Compound	Space group	System	Theory	Remark	Result	measured
Al2Co5Pt	#166	-	PET-OMat-S (machine-learned potential)	-	formation enthalpy -0.25 eV/atom	-
SnZnS2	#187	-	rev-vdW-DF2	-	lattice parameter along the a axis 3.842 Å; c-axis lattice parameter 17.25 Å; density 3.738 g/cm^3; nearest-neighbor distance averaged over all atoms 2.437 Å; shortest center-to-vertex distance in the Zn coordination polyhedron 2.237 Å; longest Zn–X distance (X = first-shell neighbor) 2.237 Å	-
GaBP2	#160	-	GW (G0W0 from PBE)	-	theoretical band gap 1.16 eV	-
WMoO6	Pmma	-	DFT-PBE	doubtful: the gap is so narrow that the bands may be inverted	harmonic mean of the directional hole effective masses 1.679 m_e	-
nickeline (NiAs)	P63/mmc	+0.75% uniaxial strain along [11-20]	DFT-PBE	-	average volume per atom 14.6 Å³/atom	unstrained NiAs (P63/mmc): volume 14.07 Å³/atom (diffraction)
AlGa3In2N6	#156	-	DFT-PBEsol	-	average volume per atom 12.5 Å³/atom	-
ordered In0.2Ga0.8P0.6As0.4	#160	-	MACE-MPA-0+D3(BJ) (machine-learned potential)	-	average volume per atom 22.4 Å³/atom	-
spinel In2MgO4	#227	under 10 GPa	DFT-PBE	-	theoretical direct gap E_g,dir 2.343 eV	-
Fe	Fm-3m	-	r2SCAN+SOC	doubtful	theoretical band gap 0.00 eV	Fe (Im-3m): band gap 0 eV (a metal, no gap)
orthorhombic BaF2	-	-	PET-OMAD-S (machine-learned potential)	-	average volume per atom 17.6 Å³/atom	BaF2 (Fm-3m): volume 19.86 Å³/atom (diffraction)
L10 FeNi	P4/mmm	-	DFT-PBEsol	-	electronic DOS in a window of about ±0.2 eV centered on the Fermi energy 0.627 states/eV per atom; spin polarization ratio near the Fermi energy -31.97 %; highest spin moment of any atom 2.516 Bohr magnetons	FeNi (alloy, Fm-3m): ordered moment 2.6 μB (for Fe, neutron diffuse scattering)
SnCoAg2O4	#12	opposite spins on successive (001) layers	DFT-PBE	-	density 6.827 g/cm^3; nearest-neighbor distance averaged over all atoms 2.099 Å	-
B2NAs	#8	-	DFT-PBEsol	-	electronic DOS in a window of about ±0.2 eV centered on the Fermi energy 0.202 states/eV per atom; mean Fermi velocity ⟨v_F⟩ 5.126 10⁵ m/s	-
ordered Cd0.8Zn0.2Se	#44	-	PBE+D3	-	average volume per atom 27.5 Å³/atom	-
cubic perovskite AlYO3	#221	under 2.5 GPa	SevenNet-l3i5 (machine-learned potential)	-	average volume per atom 10.2 Å³/atom	AlYO3 (P63/mmc) at ambient pressure: volume 12.34 Å³/atom (diffraction)
AlFe2B2 MAB phase	-	-	SevenNet-l3i5 (machine-learned potential)	-	average volume per atom 9.2 Å³/atom	volume 9.28 Å³/atom (diffraction)
AgFe	#166	-	DFT-PBE	-	average volume per atom 15.1 Å³/atom	-
ordered GaSe0.5S0.5	#156	ordered P3m1 structure with 0% unlike-atom pairs	DFT (LDA)	doubtful: it includes the strain energy of another functional's geometry	energy difference ΔE with respect to the P-6m2 arrangement having 33% dissimilar-atom pairs 0.169 meV per atom	-
ordered Mo0.5W0.5Te2	#12	+3.6% [010] uniaxial strain	rev-vdW-DF2	-	theoretical band gap 0.70 eV	-
trigonal ZrLi2F6	-	+0.5% biaxial strain parallel to (0001)	PBE0@PBE	-	theoretical band gap 10.31 eV	-
monoclinic NaOH	#11	+1.5% biaxial strain parallel to (010)	DFT-r2SCAN	-	electron effective mass m* 0.49 m_e	-
TaZrCSi	#160	-	SevenNet-l3i5 (machine-learned potential)	-	K_0 173 GPa	-
ordered W0.75Mo0.25SeTe	#25	-	PBE+D3(BJ)	-	theoretical direct gap E_g,dir 0.843 eV	-
ZnSiS3	#161	-1% [0001] uniaxial strain	HSE06@PBE	-	theoretical direct gap E_g,dir 1.354 eV	-
Zn2Mg2OF6	#59	-	SevenNet-l3i5 (machine-learned potential)	-	lowest optical phonon frequency at Γ (imaginary shown as negative) -62.36 cm-1	-
pyrite-type SiP2	-	-	DFT-PBEsol	-	lattice parameter along the a axis 5.692 Å; density 3.243 g/cm^3; nearest-neighbor distance averaged over all atoms 2.236 Å	a = 5.704 Å (cubic pyrite-type, powder X-ray diffraction)
ordered Sc0.75Al0.25N	#12	-2.4% biaxial strain parallel to (001)	DFT-PBEsol	without LO-TO splitting	highest optical phonon frequency at Γ 696 cm-1	-
MoW2NbS8	#156	(0001)-plane biaxial strain: +1.6%, cell clamped out of plane	r2SCAN+rVV10	doubtful	electronic DOS in a window of about ±0.4 eV centered on the Fermi energy 0.183 states/eV per atom	-
InBe2N2Cl	#187	-	DFT-PBE	doubtful	average high-frequency dielectric constant 6.515; static refractive index n(0) averaged over directions 2.552	-
FeAuNi2	Pmma	-	AM05	-	electronic DOS in a window of about ±0.2 eV centered on the Fermi energy 1.001 states/eV per atom; spin polarization ratio near the Fermi energy -67.11 %; highest spin moment of any atom 2.950 Bohr magnetons	-
ScInAlN3	Cm	-3.6% biaxial strain in the (001) plane, other dimensions held	DFT-PBEsol	-	nearest-neighbor distance averaged over all atoms 1.951 Å; shortest center-to-vertex distance in the N coordination polyhedron 1.850 Å; longest N–X distance (X = first-shell neighbor) 2.128 Å	-
SnZnCs6S6	#8	-	PET-MAD-S 1.6 (machine-learned potential)	-	lowest optical phonon frequency at Γ (imaginary shown as negative) 34.35 cm-1	-